At the r²SCAN+U level, rhombohedral Al2MnNiO6 [R3, No. 146] shows a shear modulus G of 135 GPa and a Young modulus of 339 GPa. According to r2SCAN, cubic BeCuP [F-43m, No. 216] has a shear modulus G of 49 GPa and a Young modulus of 129 GPa. At the PBE level, orthorhombic GaY [Cmcm, No. 63] shows a shear modulus G of 42.8 GPa and a Young modulus of 106 GPa. According to r2SCAN, LiHfSn [P63/mmc] has a shear modulus G of 67 GPa and a Young modulus of 160 GPa. At the r2SCAN level, hexagonal Co3ScB2 [P6/mmm, No. 191] (spin-restricted) shows a shear modulus G of 139 GPa and a Young modulus of 350 GPa. At the r2SCAN level, scheelite-type MoSrO4 shows a shear modulus G of 36 GPa and a Young modulus of 92 GPa. As measured, it has a shear modulus of 33 GPa and a Young's modulus of 87 GPa. At the PBE level, Be3SiB2 [I-42d] shows a shear modulus G of 181 GPa and a Young modulus of 395 GPa. At the r2SCAN level, monoclinic CdY2O2Br4 [P21/m, No. 11] shows a shear modulus G of 18 GPa and a Young modulus of 44 GPa. According to r2SCAN, half-Heusler NiScSb [F-43m, No. 216] has a shear modulus G of 74 GPa and a Young modulus of 183 GPa. At the PBE level, L12 Rh3Ta shows a shear modulus G of 154.5 GPa and a Young modulus of 388 GPa. According to r2SCAN, palladosilicide (Pd2Si) has a shear modulus G of 53 GPa and a Young modulus of 145 GPa. At the r²SCAN+rVV10 level, AuSc2F8 [C2/m] shows a shear modulus G of 23.3 GPa and a Young modulus of 59.3 GPa. At the r2SCAN level, ThCr2Si2-type BaRu2As2 [I4/mmm] shows a shear modulus G of 42 GPa and a Young modulus of 108 GPa. At the PBE level, ε-NbN shows a shear modulus G of 206 GPa and a Young modulus of 507 GPa. Measurements on NbN (hexagonal epsilon, P63/mmc) find a shear modulus of 201 GPa (ceramic, 300 K, ultrasonic measurements). Measurements on NbN (ε, hexagonal, P63/mmc) find a Young's modulus of 480 GPa. According to r2SCAN, TiCoRuGe [F-43m] has a shear modulus G of 83 GPa and a Young modulus of 220 GPa. At the r2SCAN level, cubic ZnCoGe [F-43m, No. 216] shows a shear modulus G of 39 GPa and a Young modulus of 106 GPa. At the r2SCAN level, rock salt YbO shows a shear modulus G of 95.5 GPa and a Young modulus of 231 GPa. At the r²SCAN+rVV10 level, tetragonal In2NaKPo4 [P4/mcc, No. 124] shows a shear modulus G of 11 GPa and a Young modulus of 29 GPa. At the r2SCAN level, hexagonal Cu3Ir2Os3 [P-6m2, No. 187] shows a shear modulus G of 144 GPa and a Young modulus of 370 GPa. At the r2SCAN level, Sr3Co2O7 [I4/mmm] shows a shear modulus G of 69 GPa and a Young modulus of 177 GPa. At the r²SCAN+rVV10 level, rhombohedral Mo3Sn2O8 [R3m, No. 160] shows a shear modulus G of 33.4 GPa and a Young modulus of 82.4 GPa. According to r2SCAN, tetragonal Sn2Co [I4/mcm, No. 140] has a shear modulus G of 63 GPa and a Young modulus of 159 GPa. According to r2SCAN, rhombohedral SnNb2Ti2 [R-3m, No. 166] has a shear modulus G of 48 GPa and a Young modulus of 129 GPa. At the r2SCAN level, rhombohedral GaBe3Sc2 [R-3m, No. 166] shows a shear modulus G of 67.1 GPa and a Young modulus of 163 GPa. At the r2SCAN level, hexagonal TlAgLu [P-62m, No. 189] shows a shear modulus G of 43 GPa and a Young modulus of 109 GPa. According to r2SCAN, tetragonal Cd2AuRhH2 [P4/mmm, No. 123] has a shear modulus G of 31 GPa and a Young modulus of 85 GPa. According to r²SCAN+rVV10, triclinic BeZnB2O5 [P-1, No. 2] has a shear modulus G of 40 GPa and a Young modulus of 103 GPa. According to r²SCAN+rVV10, tetragonal AgLiB2O4 [I-4, No. 82] has a shear modulus G of 68 GPa and a Young modulus of 182 GPa. At the r2SCAN level, rhombohedral RbTaB2O6 [R-3c, No. 167] shows a shear modulus G of 38 GPa and a Young modulus of 94 GPa. At the r²SCAN+rVV10 level, rhombohedral CrAgSe2 [R-3m, No. 166] shows a shear modulus G of 23 GPa and a Young modulus of 63 GPa. At the r²SCAN+rVV10 level, tiemannite (HgSe) shows a shear modulus G of 12.6 GPa and a Young modulus of 34.9 GPa. In the lab, it shows a shear modulus of 14.8 GPa (isotropic average of measured elastic constants). According to r2SCAN, hexagonal CuYSi [P63/mmc, No. 194] has a shear modulus G of 61 GPa and a Young modulus of 153 GPa.